Mn3C2(0001) surface (R-3c), slab thickness = 6.6 Å by PBEsol => work function Φ 5.35 eV
MgRu6As4 (P-6m2) by r²SCAN => average DOS within approximately ±0.4 eV of the Fermi level 0.599 states/eV per atom
Tl3TaS3Se (R3m), Hg on the Tl site (HgTl), substitution level 1/12 by PBEsol => total spin magnetic moment of the cell 0.994 μ_B, largest single-site spin moment (m_max) 0.271 μ_B
GaF3 (R-3c), (10-10) surface, 5.8 Å film by HISS => E_vac − E_VBM 12.50 eV
PdSnSe3 (P21/m), two-dimensional (2D) nanosheet, 1 monolayer by r²SCAN+D3(BJ)-ATM => cleavage energy 0.30 J/m2
LaAgInGa(110) surface (F-43m), slab thickness = 5.0 Å by PBEsol => E_vac − E_CBM 3.40 eV
CaCuO2 (P4/mmm), F on the O site (FO), substitution level 1/16 by r²SCAN+D3(BJ) => average DOS within approximately ±0.4 eV of the Fermi level 0.159 states/eV per atom
defect stannite ZnGa2Se4, neutral Ga self-interstitial (Ga_i), calculated in a cell of 35 atoms by vdW-DF3-opt2 => computed widest DOS gap near the Fermi level E_F 0.616 eV, computed HOMO-LUMO gap 0.000 eV [measured: undoped ZnGa2Se4 (defective stannite, I-42m): band gap 2.44 eV (single crystal, 0 K, temperature-dependent optical absorption)]
SnTe2 (P-3m1) by PBEsol => a-axis lattice constant 4.275 Å, lattice constant c 5.713 Å, calculated density 6.867 g/cm3, average nearest-neighbor distance ⟨d_NN⟩ 3.028 Å, shortest interatomic distance 3.028 Å
Co4PdAl5 (P4/mmm) by SevenNet-l3i5 (machine-learned potential) => V/N 12.2 Å³ per atom
Mg4NbPd5(101) surface (P4/mmm), slab thickness = 8.7 Å by PBEsol => average DOS within approximately ±0.2 eV of the Fermi level 0.484 states/eV per atom
Hg2Zn5S6Se (Cm), N on the S site (NS) (site 1 of 6), dopant: N, 8.33% by HSE06 => computed widest DOS gap near the Fermi level E_F 1.705 eV, computed HOMO-LUMO gap 0.000 eV
YAgS2 (C2/m), neutral Y-site vacancy (VY), 32-atom cell, chemical potentials of the pure elements by PBEsol => defect formation energy 8.14 eV
TiMo2 (P-3m1) by PET-MAD-S 1.6 (machine-learned potential) (remark: without LO-TO splitting) => ω_max(Γ) 242 cm⁻¹
Pt6In8Si (R-3) by MACE-MPA-0 (machine-learned potential) => isotropic shear modulus μ (Hill approximation) 34.29 GPa, VRH Young's modulus 92.60 GPa, elastic constant C11 147.8 GPa, elastic constant C12 83.51 GPa, elastic constant C13 81.44 GPa, elastic constant C33 140.7 GPa
Ta4TiC5 (R-3m), Hf on the Ta site (HfTa) (site 2 of 2), substitution level 1/16 by r²SCAN+SOC => substitution energy E_sub -0.96 eV
MgPb3S2Se2(10-10) surface (R-3m), slab thickness = 4.7 Å by AM05 (remark: doubtful: it includes the strain energy of another functional's geometry) => surface energy γ 0.26 J/m2
Sn6Se3S2 (C2/m) by r²SCAN (remark: doubtful: the cell and its end members may not have kept one structure) => enthalpy of mixing ΔH_mix from the C2/m end members Sn6S5 and Sn6Se5 -6.539 meV atom⁻¹
ScTeS (Cmcm), I substituting for Te, 1 in 12 by r²SCAN => substitution energy E_sub -0.12 eV
GeS2 (I-42d), Bi on the S site (BiS), substitution level 1/20 by HSE06 => computed widest DOS gap near the Fermi level E_F 1.388 eV, computed HOMO-LUMO gap 1.388 eV, total spin magnetic moment of the cell 1 μ_B, largest single-site spin moment (m_max) 0.372 μ_B [measured: undoped GeS2 (amorphous): optical gap 3.07 eV]
PbFe2SnO6(110) surface (Pmn21), slab thickness = 8.9 Å by PBEsol (remark: not the ground state) => computed energy gap 0.00 eV
TaSe4 (P4/mcc), (110) surface, 8.3 Å film by r²SCAN => work function Φ 4.11 eV
Ru5Ir (P-62m), neutral Ru on the Ir site (RuIr), 36-atom cell, Ir-rich growth conditions by PBEsol => defect formation energy 0.21 eV
Zr6NO (P-31c), neutral O-site vacancy (VO), 32-atom cell, chemical potentials of the pure elements by SevenNet-0 (machine-learned potential) => defect formation energy 5.19 eV
CsScS2 (R3m), neutral S-site vacancy (VS) (site 1 of 2), calculated in a cell of 28 atoms by r²SCAN (remark: doubtful: the moment doesn't fit the electron count, so bands are partly filled on this k-mesh) => total spin magnetic moment of the cell 1.017 μ_B, largest single-site spin moment (m_max) 0.074 μ_B
YPd8Cu4 (C2/m), neutral Pd vacancy (14-fold site), 26-atom cell, from the pure elements by HSE06 (remark: doubtful: it includes the strain energy of another functional's geometry) => defect formation energy 1.50 eV
SrZnGa (Imm2), (100) surface, 6.9 Å film by r²SCAN => work function Φ 3.21 eV
Ca5LaAg4Ga2 (P4/mmm), pair arrangement: intermediate by SevenNet-l3i5 (machine-learned potential) => pair interaction energy (negative = attractive) -0.028 eV
YPt3P (Pm), neutral Pt-site vacancy (VPt) (9-fold site), calculated in a cell of 30 atoms by rev-vdW-DF2 => average DOS within approximately ±0.4 eV of the Fermi level 0.488 states/eV per atom
NaAuI4O12 (P1) by HSE06 => computed widest DOS gap near the Fermi level E_F 3.720 eV, computed HOMO-LUMO gap 3.720 eV [measured: band gap 2.6 eV]
AgCuHgSiS4 (I-4) by HSE06 => computed energy gap 1.49 eV
AgCd2GaSe4 (I-42m), As on the Se site (AsSe), substitution level 1/16 by HSE06 => computed HOMO-LUMO gap 0.536 eV, total spin magnetic moment of the cell 1 μ_B, largest single-site spin moment (m_max) 0.303 μ_B